Ba1 Cd1 Sb2 Sr1 in Cmc21 by GGA-PBEsol → hole effective mass m_h* harmonically averaged over directions 0.206 m₀, Voigt–Reuss–Hill shear modulus 19.81 GPa, polycrystalline Young's modulus (Hill) 49.68 GPa, ν_H 0.254, longitudinal wave speed c_L in a polycrystal 3.260 km s⁻¹
La2TeSeF2 in Amm2 by r²SCAN → frequency of the highest optical mode at Γ in the computed cell 304.8 cm^-1
ordered Ti0.8Zr0.2SSe in P3m1, on the lattice of Hf4ZrS5Se5 by r2SCAN+D3(BJ) → average nearest-neighbor distance 2.542 Å, ⟨d⟩ from the Ti site to its 6 NNs 2.540 Å
SrAu in R-3m by GGA-PBEsol → minimum optical phonon frequency ω_min at the Γ point (imaginary modes negative) 40.38 cm^-1
manganese metasilicate in R-3, +0.8% biaxial strain in the (0001) plane by rigid-ion Morse (force field) (remark: without LO-TO splitting) → maximum zone-center phonon frequency (no LO-TO splitting) 896 cm^-1
M-type lutetium tantalate in C2/c, -0.8% biaxial strain in the (001) plane by r2SCAN50+SOC → calculated band-gap energy 9.11 eV
Pt2 S3 Se3 Zr1 in P3m1 by rVV10 → formation enthalpy -0.71 eV per atom
Ga1 Na1 Se2 in I-42d by HSE → calculated band-gap energy 2.83 eV
geikielite (MgTiO3) in R-3, +3% biaxial strain in the (11-20) plane by BEEF-vdW → average volume per atom 11.0 Å^3/atom [lab value: unstrained MgTiO3 (R-3): volume = 10.26 Å³/atom (diffraction)]
H2 S1 Sc2 Se1 in P-3m1 by HSE → calculated band-gap energy 1.76 eV
Si6 Ta2 W1 in C222 by vdW-DF2 (remark: doubtful: it includes the strain energy of another functional's geometry) → formation enthalpy 0.04 eV per atom
La3GaO6 in Cmc21, at 12 GPa by GGA-PBEsol → static ε_r 14.4
NaO3 in Imm2 by GGA-PBEsol → average volume per atom 12.7 Å^3/atom [lab value: volume = 13.33 Å³/atom (diffraction)]
Al2SbAs in P4/mmm by PET-OMat-S (machine-learned potential) → formation enthalpy 0.00 eV per atom
CoPS4 in C2/m by HSE → calculated band-gap energy 1.36 eV
MoPt2 in Immm, -1.5% uniaxial strain along [100], other dimensions held by GGA-PBEsol → minimum optical phonon frequency ω_min at the Γ point (imaginary modes negative) 113.9 cm^-1
Sc1 Ta5 in Cmmm by PET-MAD-S 1.6 (machine-learned potential) → average volume per atom 18.7 Å^3/atom
CsRbAl2S4 in C2, -2% uniaxial strain along [010] by HSE → calculated minimum direct energy gap 4.489 eV
Mo1 Se1 Te1 in Pm by r2SCAN+D3(BJ) → average volume per atom 23.4 Å^3/atom
ordered Rb0.5Li0.5Br in Immm, at 1.5 GPa by DD-RSH-CAM → calculated band-gap energy 7.39 eV
Cl1 F2 K1 in P63/mmc by GGA-PBEsol → static ε_r 5.9
In3Al3As2N3Sb in Cm by r²SCAN → N(E) within ~0.4 eV of E_F 0.092 states/eV per atom
BaRh2GaAs in I4mm by BLYP → N(E) within ~0.4 eV of E_F 0.351 states/eV per atom
Au4CuIn in C2/m, on the lattice of Au4AgIn by GGA-PBEsol → room-temperature resistivity 11.9 μΩ-cm
Co1 Ga1 La2 O6 in R-3, on the lattice of La2InGaO6 by LDA+U → largest on-site spin moment 3.046 μB
Au2 Ba1 S3 Se1 Si1 in P1 by PBEsol+D3 (remark: doubtful: it includes the strain energy of another functional's geometry) → formation enthalpy -0.85 eV per atom
Al3 Ba1 Si1 in I4mm, on the lattice of BaGa3Si by r²SCAN → first-shell ⟨d⟩ at the Al site 2.648 Å
Ag2 La3 Li1 O6 in C2/m by MACE-MPA-0 (machine-learned potential) → average volume per atom 19.5 Å^3/atom
C1 N4 Zr2 in P-3m1 by BEEF-vdW → minimum optical phonon frequency ω_min at the Γ point (imaginary modes negative) 144.2 cm^-1
N4 Ta3 Ti1 in P-6m2 by r²SCAN → basal-plane ρ_e-ph at 300 K 39.67 μΩ-cm, c-axis ρ_e-ph at 300 K 474.0 μΩ-cm, electron-phonon mass enhancement parameter λ 0.616, mean free path l_e of conduction electrons at 300 K 3.445 nm
As1 Ca2 P1 Zn1 in Cmc21 by MACE-MPA-0 (machine-learned potential) → Voigt–Reuss–Hill shear modulus 29.41 GPa, polycrystalline Young's modulus (Hill) 74.15 GPa, frequency of the highest optical mode at Γ in the computed cell 264.7 cm^-1, ν_H 0.261, longitudinal wave speed c_L in a polycrystal 5.017 km s⁻¹, isotropic aggregate V_S 2.855 km s⁻¹
CsNa4Cl5 in Immm by GGA-PBEsol → average volume per atom 26.4 Å^3/atom